elemental iodine in I4/mmm, no. 139 by GW (G0W0@PBE) => density of electronic states g(E) within roughly 0.2 eV on either side of the Fermi level 0.478 states/eV per atom
chromium(IV) oxide in R3m, no. 160 by r²SCAN+D3(BJ) => D_calc 4.867 g/cm3, nearest-neighbor distance averaged over all atoms 1.896 Å, a 2.608 Å, lattice parameter c 14.59 Å, mean bond length between the Cr site and its 6 nearest neighbours 1.896 Å [measured: CrO2 (P42/mnm): density = 4.9 g/cm³]
MnRu2Al3 in P4/mmm by r2SCAN meta-GGA (remark: doubtful) => enthalpy of formation -0.64 eV atom⁻¹
lithium gallium disulfide in Fdd2, no. 43 by PET-OMat-S (machine-learned potential) => average volume per atom 20.5 Å³ per atom [measured: LiGaS2 (Pna21): volume = 19.90 Å³/atom (diffraction)]
MgHg3S4 in C2/m, no. 12 by HSE06 hybrid DFT => average volume per atom 21.8 Å³ per atom
In7Te10 in R32, no. 155, P = 4.5 GPa by DFT (PBEsol) => conduction-band effective mass 0.34 m₀
CoRh2Se2S2 in Imma, no. 74 by r²SCAN+rVV10 => density of electronic states g(E) within roughly 0.4 eV on either side of the Fermi level 0.618 states/eV per atom
Pb2Sn3O8 in C2/m, no. 12 by revTPSS => average volume per atom 15.5 Å³ per atom
Cd5HgS3Te3 in Cm, no. 8, +1.6% biaxial strain parallel to (001) by LAK => harmonic mean of the directional hole effective masses 0.283 m₀
Zr2CrMnFe2 in Cmcm, no. 63 by r2SCAN meta-GGA (remark: doubtful) => longitudinal wave speed cL in a polycrystal 5.203 km/s, speed of sound (shear waves, polycrystal) 3.102 km/s, Debye characteristic temperature from elastic data 410.2 K
SrCa3Mg4 in P4/mmm, no. 123 by HSE06 hybrid DFT => lowest optical-branch frequency at the BZ center (negative for an imaginary mode) 43.72 1/cm
C6HCl2N3O6 in C2, no. 5, P = 1.5 GPa by HSE06+D3 (remark: doubtful) => harmonic mean of the directional hole effective masses 5.853 m₀
Mo4Te7Se in Cm, -2.4% biaxial strain in the (100) plane by rev-vdW-DF2 (remark: doubtful) => conduction-band effective mass 0.44 m₀
MoCu3 in P6_3/mmc, no. 194 by EAM (force field) => average volume per atom 12.9 Å³ per atom
In2Sc3AlN6 in Pm by MACE-MPA-0+D3(BJ) (machine-learned potential) => average volume per atom 11.2 Å³ per atom
SrLi2Ag in Cmcm, no. 63 by HSE06 hybrid DFT => average volume per atom 26.8 Å³ per atom
Zr4PbCdC2 in P-6m2, no. 187 by r2SCAN meta-GGA => average volume per atom 18.5 Å³ per atom
2H-tungsten(IV) telluride, uniaxial [11-20] strain of -0.75% by MN12-SX => theoretical direct gap Eg,dir 1.386 eV, median optical transition energy E_med 4.055 eV
SrNiO2 in Cmcm, no. 63 by HSE06 hybrid DFT => net magnetization 0.50 μ_B/atom
Al2B4As3PSb2 in Cm, no. 8, uniaxial [010] strain of -1.5% by r2SCAN meta-GGA => harmonic mean of the directional hole effective masses 0.259 m₀, elastic strain energy 2.417 meV/atom, longitudinal stress in uniaxial tension (+) or compression (−) -2.921 GPa
CrRh2Ni9 in P4/mmm, no. 123 by HSE06 hybrid DFT => density of electronic states g(E) within roughly 0.4 eV on either side of the Fermi level 0.409 states/eV per atom, spin polarisation in the vicinity of the Fermi level -35.91 %, highest spin magnetic moment among all atomic sites 3.327 μB
TiAu6In in C2/m, no. 12 by optPBE-vdW => enthalpy of formation -0.21 eV atom⁻¹
YCuS2 in Pnma, no. 62 by OFR2 (remark: doubtful: it includes the strain energy of another functional's geometry) => enthalpy of formation -1.51 eV atom⁻¹
Ta7Cr in R-3m, no. 166 by r2SCAN meta-GGA => D_calc 15.85 g/cm3, nearest-neighbor distance averaged over all atoms 2.769 Å, a 4.598 Å, lattice parameter c 22.64 Å, mean bond length between the Cr site and its 8 nearest neighbours 2.773 Å
MgAg2GeSe4 in I-42m by HSE06 hybrid DFT => theoretical E_gap 1.22 eV
Y2TaNbO8 in P2, no. 3 by r2SCAN meta-GGA => enthalpy of formation -3.56 eV atom⁻¹
K2NiF4-type dicalcium germanate by DFT (PBEsol) => strong-absorption edge at α = 10 × 10⁴ cm⁻¹ 4.716 eV, R(589 nm) 12.27 %, RI at 589 nm 2.078, extinction coefficient κ (λ = 589 nm) 0.000, RI at 193 nm 2.466, extinction coefficient κ (λ = 193 nm) 0.982
Pd7PbAs2 in I4/mmm, no. 139 by AM05 (remark: doubtful: it includes the strain energy of another functional's geometry) => enthalpy of formation -0.29 eV atom⁻¹
MnRh2S4 in Fd-3m by DFT (PBEsol) => speed of sound (shear waves, polycrystal) 2.727 km/s, Debye characteristic temperature from elastic data 353.7 K, harmonic mean of the directional hole effective masses 1.409 m₀
PbMn2Cl6 in P-31m by HSE06 hybrid DFT => net magnetization 1.11 μ_B/atom
Sc2AsSb in P4/mmm, no. 123 by TM => density of electronic states g(E) within roughly 0.2 eV on either side of the Fermi level 0.138 states/eV per atom, relative total energy (P63/mmc phase taken as zero) 61.19 meV/atom
AlVO3 in C2/m, no. 12, up-up-down spin configuration by vdW-DF2 => density of electronic states g(E) within roughly 0.4 eV on either side of the Fermi level 0.381 states/eV per atom, spin polarisation in the vicinity of the Fermi level 36.84 %, highest spin magnetic moment among all atomic sites 1.661 μB, energy relative to the ferromagnetically initialized solution 17.36 meV per V atom